At the rev-vdW-DF2 level, ZnSnSe2 (space group P6_3mc, No. 186) shows a harmonic mean of the directional hole effective masses of 0.366 m_0.
According to r2SCAN+rVV10, Zr3TiNb2Ge4 (space group Amm2) has a DOS near E_F (about ±0.2 eV) of 0.436 states/eV per atom.
According to PBEsol+DMFT, wolframite WNiO4 (-1% biaxial strain in the (010) plane) has a maximum long-time d-shell magnetic moment in the paramagnetic phase of 1.829 Bohr magnetons and a maximum equal-time d-shell moment of 1.881 Bohr magnetons.
According to r2SCAN+D3(BJ), GaNaSe2 (space group Ibam, No. 72) has an average electron effective mass of 0.35 m_0.
At the DFT (r2SCAN) level, La5Ag4Sn (space group P4/mmm) shows a V/N of 28.3 A^3/atom.
According to DFT (r2SCAN), Au3Hf5 (space group P4/mmm, No. 123) has a bulk modulus B_0 of 145 GPa.
At the GW (G0W0@r2SCAN) level, ZnSe (space group P6_3mc, No. 186) (started as P63mc (form 1)) shows a computed bandgap of 2.56 eV. As measured, ZnSe (cubic, F-43m) has a band gap of 2.6 eV.
According to MACE-MPA-0 (machine-learned potential), AlAgTe2 (space group Amm2, No. 38) has a V/N of 32.2 A^3/atom. When AlAgTe2 (I-42d) is measured, the volume is 29.31 Å³/atom (diffraction).